Computed values

| compound | symmetry | system | measured | functional | remark | result |
|---|---|---|---|---|---|---|
| ordered Mg<sub>0.25</sub>Cd<sub>0.75</sub>Se | Cm | - | - | DFT (r2SCAN) | - | polycrystalline shear wave velocity 1.760 km/s; Θ<sub>D</sub> (elastic) 193.9 K |
| Li<sub>2</sub>NaInI<sub>4</sub> | P2/m | - | - | HSE06+BSE | - | n<sub>BSE</sub>(589 nm) 2.543 |
| chalcopyrite MgSiN2 | I-42d | +3% uniaxial strain along [110] | MgSiN2 (Pna21): smallest direct gap = 6.35 eV (film, optical transmittance) | DFT (PBEsol) | - | calculated direct gap E<sub>g</sub>,dir 3.547 eV |
| WAl | P4/nmm | - | - | r²SCAN+SOC | - | DOS near E<sub>F</sub> (about ±0.2 eV) 0.432 states/eV per atom; mean magnitude of the group velocity on the Fermi surface 4.733 10⁵ m/s |
| TaMnIr2 | P4/mmm | - | - | WC | - | DOS near E<sub>F</sub> (about ±0.4 eV) 0.748 states/eV per atom; spin polarization ratio near the Fermi energy -30.49 %; largest on-site spin moment 2.000 Bohr magnetons |
| RbYS<sub>2</sub> | P6<sub>3</sub>/mmc | biaxial ε<sub>∥</sub> = +2.25%, (10-10) plane | - | WC | without LO-TO splitting | highest optical phonon frequency at Γ 304 cm-1 |
| thallium(I) sulfide | P-3m1 | - | - | DFT (r2SCAN) | - | maximum zone-centre vibrational frequency of the computational cell 213.9 cm-1 |
| ordered Mg<sub>0.6</sub>Hg<sub>0.4</sub>Se | R3m | keeping the Cd<sub>3</sub>Hg<sub>2</sub>Se<sub>5</sub> lattice | - | HSE12 | - | calculated direct gap E<sub>g</sub>,dir 1.453 eV |
| orthorhombic perovskite barium titanate | - | sheared by +1.5% between the [010] and [001] axes | unstrained BaTiO3 (tetragonal, P4mm): smallest direct gap = 3.05 eV (single crystal, 298 K, from k^2 extrapolation, optical absorption edge) | hybrid DFT (HSE06) | - | calculated direct gap E<sub>g</sub>,dir 4.132 eV |
| ScMoSnN | P-3m1 | - | - | DFT (r2SCAN) | - | formation energy per atom -0.7 eV/atom |
| Zr<sub>3</sub>S<sub>2</sub> | I4/mmm | - | - | r²SCAN+rVV10 | - | V/N 19 Å³/atom |
| ordered Ge<sub>0.25</sub>Si<sub>0.75</sub> | I-42d | -1.5% [100] uniaxial strain | - | Tersoff (force field) | - | frequency of the lowest Γ-point optical mode (negative values denote imaginary frequencies) 187.3 cm-1 |
| Ba<sub>2</sub>ZrGeO<sub>6</sub> | Fm-3m | - | - | hybrid DFT (HSE06) | - | calculated direct gap E<sub>g</sub>,dir 5.731 eV |
| CsCuSe | Cmcm | - | - | DFT (LDA) | without LO-TO splitting | highest optical phonon frequency at Γ 348 cm-1 |
| Mo2Ru4AgAl | R-3m | - | - | DFT (PBEsol) | - | bulk modulus B<sub>0</sub> 266 GPa |
| MgZn<sub>3</sub>Se<sub>3</sub>Te | Amm2 | - | - | PET-MAD-S 1.6 (machine-learned potential) | - | V/N 25 Å³/atom |